At the r2SCAN meta-GGA level, BePb4SSe4 in R3m (remark: without LO-TO splitting) shows a highest zone-center phonon of 384 cm⁻¹.

According to DFT-LDA, GaCl3 in P-1 (at a pressure of 3 GPa) (remark: doubtful; without LO-TO splitting) has a highest zone-center phonon of 441 cm⁻¹.

According to PET-MAD-S 1.6 (machine-learned potential), TiMoN in P4/nmm (on the lattice of HfMoN) (remark: without LO-TO splitting) has a highest zone-center phonon of 548 cm⁻¹.

According to DFT (PBEsol), Zr4V2C3 in P31m (remark: without LO-TO splitting) has a highest zone-center phonon of 640 cm⁻¹.

According to HSE06 hybrid DFT, Mo2IrRh in P4/mmm (biaxially strained by +2.4% in the (001) plane, cell otherwise fixed) (remark: doubtful: differences from other cells or methods may come from unequal k-meshes, smearings or other settings; without LO-TO splitting) has a highest zone-center phonon of 186 cm⁻¹.

At the PET-OMat-S (machine-learned potential) level, NaBaBi in P4/nmm (remark: without LO-TO splitting) shows a highest zone-center phonon of 162 cm⁻¹.

According to PET-OMAD-S (machine-learned potential), GaAl2P2As in I-4m2 (remark: without LO-TO splitting) has a highest zone-center phonon of 430 cm⁻¹.

At the r2SCAN meta-GGA level, 2H delafossite AuAlO2 (remark: without LO-TO splitting) shows a highest zone-center phonon of 798 cm⁻¹.

According to DFT (PBEsol), Sr4SSe3 in Pmmm (remark: without LO-TO splitting) has a highest zone-center phonon of 205 cm⁻¹.

At the MACE-MPA-0 (machine-learned potential) level, Nb2Pd in I4/mcm (biaxially strained by -2.4% in the (001) plane, cell otherwise fixed) (remark: without LO-TO splitting) shows a highest zone-center phonon of 298 cm⁻¹.

According to PET-OMat-S (machine-learned potential), Ta5Nb in Cmmm (remark: without LO-TO splitting) has a highest zone-center phonon of 180 cm⁻¹.

According to r2SCAN meta-GGA, CdPbGeO4 in Pmc21 (biaxially strained by +1.6% in the (100) plane, cell otherwise fixed) (remark: without LO-TO splitting) has a highest zone-center phonon of 526 cm⁻¹.

According to rVV10, HfSn2S2Se4 in P3m1 (remark: without LO-TO splitting) has a highest zone-center phonon of 309 cm⁻¹.

At the r2SCAN meta-GGA level, Cd7S2Se2Te3 in R3m (remark: without LO-TO splitting) shows a highest zone-center phonon of 281 cm⁻¹.

At the r2SCAN meta-GGA level, In3Al2P4Sb in Imm2 (using the In3Al2As4Sb cell parameters) (remark: without LO-TO splitting) shows a highest zone-center phonon of 380 cm⁻¹.

At the DFT (PBEsol) level, InGa2Al2N5 in Imm2 (remark: without LO-TO splitting) shows a highest zone-center phonon of 744 cm⁻¹.

According to HSE06 hybrid DFT, Zn4SeSPo2 in I-4 (+3% uniaxial strain along [110]) (remark: without LO-TO splitting) has a highest zone-center phonon of 271 cm⁻¹.

At the GFN1-xTB (tight binding) level, Al6P4AsSb in P3m1 (remark: without LO-TO splitting) shows a highest zone-center phonon of 427 cm⁻¹.

At the r²SCAN+D3(BJ) level, CaMgVI6 in P312 (biaxially strained by +2% in the (0001) plane, cell otherwise fixed) (remark: without LO-TO splitting) shows a highest zone-center phonon of 218 cm⁻¹.

According to HISS, ZrNbAs in I4/mmm (under biaxial strain of -1.6% in the (001) plane) (remark: without LO-TO splitting) has a highest zone-center phonon of 312 cm⁻¹.

According to MACE-MPA-0 (machine-learned potential), Rb2CuBi in Cmcm (remark: without LO-TO splitting) has a highest zone-center phonon of 192 cm⁻¹.

At the HSE06 hybrid DFT level, VPd7 in I4/mmm (+1% uniaxial strain along [110]) (remark: without LO-TO splitting) shows a highest zone-center phonon of 238 cm⁻¹.

According to MACE-MPA-0 (machine-learned potential), Ca4BiTe2Br in I4/mmm (at a pressure of 1 GPa) (remark: without LO-TO splitting) has a highest zone-center phonon of 177 cm⁻¹.

At the WC level, TlGaF6 in R-3 (remark: without LO-TO splitting) shows a highest zone-center phonon of 565 cm⁻¹.

According to HSE06 hybrid DFT, CsPdH3 in P63/mmc (remark: without LO-TO splitting) has a highest zone-center phonon of 1450 cm⁻¹.

According to DFT (PBEsol), MnRe3Ga4Si4 in I4mm (uniaxial [110] strain of +1.5%) (remark: without LO-TO splitting) has a highest zone-center phonon of 442 cm⁻¹.

According to PET-MAD-S 1.6 (machine-learned potential), B2NP in I-42d (remark: without LO-TO splitting) has a highest zone-center phonon of 937 cm⁻¹.

According to DFT-LDA, Rb2Ag2SeTe in P-6m2 (under biaxial strain of -3% in the (10-10) plane) (remark: without LO-TO splitting) has a highest zone-center phonon of 189 cm⁻¹.

At the DFT-LDA level, CaO in F-43m (remark: without LO-TO splitting) shows a highest zone-center phonon of 404 cm⁻¹. Experiment gives CaO (Fm-3m) a highest zone-centre phonon of 295 cm⁻¹ (infrared dielectric response).

At the HSE03 level, Pt2Cd3 in P-3m1 (remark: without LO-TO splitting) shows a highest zone-center phonon of 173 cm⁻¹.

According to DFT (PBEsol), MgZn2WAs4 in I-42m (remark: without LO-TO splitting) has a highest zone-center phonon of 272 cm⁻¹.

According to MACE-MPA-0 (machine-learned potential), double perovskite LiLa2NbO6 (remark: without LO-TO splitting) has a highest zone-center phonon of 689 cm⁻¹.